Calculated properties

crystal, space group, case, lab value, theory, result
Nb10CoRh, C2/m, +3% biaxial strain in the (100) plane, -, PBEsol, lattice parameter a 8.808 Å; unit-cell parameter b 6.671 Å; c 7.323 Å; ρ_calc 8.891 g/cm^3; mean nearest-neighbour distance 2.753 Å; min. Co–1NN distance 2.762 Å
TiNb2AlC3, "R3m, No. 160", -, -, r²SCAN, lattice parameter a 3.132 Å; c 29.41 Å; ρ_calc 5.916 g/cm^3; mean nearest-neighbour distance 2.122 Å
MgLaAg2, "R-3m, No. 166", -, -, r²SCAN, lattice parameter a 4.842 Å; c 14.21 Å; ρ_calc 6.541 g/cm^3; mean nearest-neighbour distance 2.939 Å
RbCu3Se2, "P-3m1, No. 164", -, -, r²SCAN, lattice parameter a 5.266 Å; ρ_calc 4.427 g/cm^3; mean nearest-neighbour distance 2.489 Å
Ba2AuP, "Fm-3m, No. 225", "(111) biaxial strain, ε = -1.5%", -, r²SCAN, lattice parameter a 7.843 Å; ρ_calc 6.925 g/cm^3; mean nearest-neighbour distance 3.372 Å; min. Ba–1NN distance 3.371 Å; maximum distance from Ba to its first-shell neighbors 3.468 Å; strain along the (111) plane normal 1.485 %
ordered InP0.8Sb0.2, "Cm, No. 8", +1% uniaxial strain parallel to [100], -, r²SCAN, lattice parameter a 14.28 Å; unit-cell parameter b 4.263 Å; c 10.46 Å; ρ_calc 4.938 g/cm^3; mean nearest-neighbour distance 2.588 Å; min. P–1NN distance 2.560 Å
Sr2HfPtO6, "C2/m, No. 12", "(001) biaxial strain, ε = -1.5%", -, r²SCAN, lattice parameter a 9.674 Å; unit-cell parameter b 5.574 Å; c 5.759 Å; ρ_calc 8.394 g/cm^3; mean nearest-neighbour distance 2.110 Å; min. Pt–1NN distance 1.997 Å
M'-yttrium tantalate, -, -, "a = 5.11, c = 5.292 Å (XRD, on the paper's own axes); YTaO4 (M' monoclinic, P2/c): density 7.55 g/cm³ (lightly doped phosphor)", r²SCAN, lattice parameter a 5.115 Å; unit-cell parameter b 5.459 Å; c 5.305 Å; ρ_calc 7.532 g/cm^3; mean nearest-neighbour distance 1.974 Å; β (conventional cell) 96.47 °
Mg2ZnHg3Se3Te3, "Cm, No. 8", -, -, HSE06, lattice parameter a 7.645 Å; unit-cell parameter b 13.25 Å; c 7.628 Å; ρ_calc 6.092 g/cm^3; mean nearest-neighbour distance 2.650 Å; β (conventional cell) 109.5 °
GaAl2B2As5, "R3m, No. 160", -, -, r²SCAN, lattice parameter a 3.768 Å; c 46.70 Å; ρ_calc 4.511 g/cm^3; mean nearest-neighbour distance 2.239 Å
FeAu2Rh, "I-4m2, No. 119", under 4 GPa pressure, -, r²SCAN, lattice parameter a 3.968 Å; c 7.642 Å; ρ_calc 15.26 g/cm^3; mean nearest-neighbour distance 2.754 Å; average Au-site bond length (12 nearest neighbors) 2.771 Å
Mg5ZnO6, P-6m2, -, -, r²SCAN, lattice parameter a 3.477 Å; c 12.62 Å; ρ_calc 3.556 g/cm^3; mean nearest-neighbour distance 2.008 Å; min. Mg–1NN distance 2.008 Å; maximum distance from Mg to its first-shell neighbors 2.114 Å
Tl4InBr3I2, "C2/m, No. 12", -, -, r²SCAN, lattice parameter a 17.15 Å; unit-cell parameter b 4.709 Å; c 12.22 Å; ρ_calc 5.948 g/cm^3; mean nearest-neighbour distance 3.285 Å; β (conventional cell) 126.2 °
Nb2V3Fe, R-3m, +3% biaxial strain in the (0001) plane, -, r²SCAN, lattice parameter a 5.172 Å; c 11.53 Å; ρ_calc 7.355 g/cm^3; mean nearest-neighbour distance 2.564 Å; min. Fe–1NN distance 2.434 Å; maximum distance from Fe to its first-shell neighbors 2.434 Å
ZrSn3S7Se, "P3m1, No. 156", -, -, r²SCAN+D3(BJ), lattice parameter a 3.684 Å; c 23.81 Å; ρ_calc 4.455 g/cm^3; mean nearest-neighbour distance 2.582 Å; min. Zr–1NN distance 2.565 Å; maximum distance from Zr to its first-shell neighbors 2.567 Å
ordered BaSrTiTe3.5Se0.5, "P1, No. 1", under 6 GPa pressure, -, PBEsol, lattice parameter a 6.821 Å; unit-cell parameter b 6.449 Å; c 9.856 Å; ρ_calc 6.266 g/cm^3; mean nearest-neighbour distance 2.700 Å; min. Te–1NN distance 2.512 Å